Task: estimate the DFT-LDA result for Ag2GeMgS4 in P-42m.
Answer: atomic volume 21.5 A^3/atom

Task: estimate the HSE06 hybrid DFT result for CuAuCdSnTe4 in I-4.
Answer: atomic volume 31.7 A^3/atom

Task: estimate the MACE-MPA-0 (machine-learned potential) result for Ga2Li2STe3 in C2.
Answer: atomic volume 27.7 A^3/atom

Task: estimate the SOGGA result for Ru4Sc3W in P4/mmm.
Answer: atomic volume 15.5 A^3/atom

Q: What does HSE06 hybrid DFT give for HfInTi2 in Cmmm?
A: The atomic volume is 19.5 A^3/atom.

Q: What does HSE06 hybrid DFT give for AuLi2PSe4 in I-42m?
A: The atomic volume is 23.0 A^3/atom.

Q: What does rev-vdW-DF2 give for SbSeBr (antimony selenobromide) in R3m?
A: The atomic volume is 30.3 A^3/atom.

Task: estimate the r2SCAN meta-GGA result for GeSi7 in P-43m (uniaxial strain ε = -1.2% along [111]).
Answer: atomic volume 20.2 A^3/atom

Q: What does DFT (PBEsol) give for Be3HgTe4 in P-43m ((110)-plane biaxial strain: +3%)?
A: The atomic volume is 26.0 A^3/atom.

Task: estimate the MACE-MPA-0+D3(BJ) (machine-learned potential) result for ScOI (scandium oxyiodide) in C2/m.
Answer: atomic volume 22.0 A^3/atom

Q: What does SevenNet-0 (machine-learned potential) give for altaite (lead(II) telluride) (uniaxial strain ε = +1.2% along [111])?
A: The atomic volume is 35.5 A^3/atom.
Measurements on unstrained PbTe (Fm-3m) find a volume of 33.73 Å³/atom (diffraction).

Q: What does vdW-DF-cx give for AgIrSi2Zn4 in P-6m2?
A: The atomic volume is 15.4 A^3/atom.

Q: What does DFT (PBEsol) give for LaMgOScZr in Pmmm?
A: The atomic volume is 20.1 A^3/atom.

Q: What does optB86b-vdW give for B6HfTi2 in P6/mmm?
A: The atomic volume is 9.0 A^3/atom.

Q: What does DFT (PBEsol) give for BeCl4Cu2 in I-42m?
A: The atomic volume is 19.4 A^3/atom.

Task: estimate the MACE-MPA-0 (machine-learned potential) result for MoO6W in R3m (under 4 GPa pressure).
Answer: atomic volume 14.2 A^3/atom

Task: estimate the MACE-MPA-0 (machine-learned potential) result for RuPdNi2Si2 in P4mm.
Answer: atomic volume 12.4 A^3/atom

Task: estimate the HSE12s result for Ge3SnV4Zr4 in I4mm.
Answer: atomic volume 17.3 A^3/atom

Task: estimate the DFT-LDA result for YScCdAg in F-43m.
Answer: atomic volume 21.3 A^3/atom

Q: What does DFT (PBEsol) give for MoPt3 in Pmmn?
A: The atomic volume is 15.0 A^3/atom.

Q: What does r2SCAN meta-GGA give for Fe3N2 in I4/mmm (uniaxial strain ε = -0.75% along [100]) (remark: not the ground state; doubtful: the cells may be in different spin or electronic states, so their differences needn't come from the stated change)?
A: The atomic volume is 9.8 A^3/atom.

Task: estimate the PET-MAD-S 1.6 (machine-learned potential) result for La3ZnGa2 in P4/mmm.
Answer: atomic volume 26.7 A^3/atom

Q: What does HSE06 hybrid DFT give for GePb2Sn in Pmm2 (under 3 GPa pressure)?
A: The atomic volume is 32.8 A^3/atom.

Task: estimate the DFT (PBEsol) result for CdPb2S3 in Immm ((001)-plane biaxial strain: +0.8%).
Answer: atomic volume 23.9 A^3/atom